Calculated properties

Pb3Cd2Se2Te3 (Immm) / GGA-PBEsol (remark: doubtful: the gap is so narrow that the bands may be crossed or inverted) / calculated E_g (direct) 0.928 eV
intermetallic Ti2Mo5Co (Pmmm, no. 47), +3% uniaxial strain along [100], other dimensions held / HSE / density of electronic states g(E) within roughly 0.2 eV on either side of the Fermi level 0.560 states/eV per atom / spin polarisation near the Fermi level 20.06 % / largest atomic spin magnetic moment 1.838 μB
lanthanum osmium zinc carbide LaOs2Zn2C (P4/mmm, no. 123) / HSE / calculated VBM–CBM gap 0.00 eV
sodium lithium tungsten oxide NaLiWO4 (I-4, no. 82) / PET-OMat-S (machine-learned potential) / shear modulus (VRH average) 9.52 GPa / Young's modulus E in the Hill approximation 25.65 GPa / c11 37.52 GPa / c12 21.09 GPa / c13 24.87 GPa / c33 34.31 GPa
Hg6Se5Te (P-3m1) / vdW-DF-C09 (remark: doubtful: it includes the strain energy of another functional's geometry) / formation enthalpy -0.23 eV atom⁻¹
montroydite (HgO), -0.8% biaxial strain in the (010) plane / rev-vdW-DF2 / mean atomic volume 16.5 A^3/atom; vs lab value: unstrained HgO (Pnma): volume = 16.07 Å³/atom (diffraction)
V2O5 (Pnma) / LC-ωPBE / strong-absorption onset (α = 10 μm⁻¹) 9.320 eV / optical reflectivity at a wavelength of 589 nm 8.423 % / RI at 589 nm 1.818 / imaginary refractive index (589 nm) 0.000 / RI at 193 nm 1.993 / imaginary refractive index (193 nm) 0.000; vs lab value: V2O5 (Pmmn): refractive index = 2.42
TaWCN (P3m1, no. 156) / PET-MAD-S 1.6 (machine-learned potential) (remark: doubtful: it relaxed to a cell whose proportions differ from the given one's by over 8%) / lowest ω_opt(Γ) (< 0 if imaginary) 79.87 cm^-1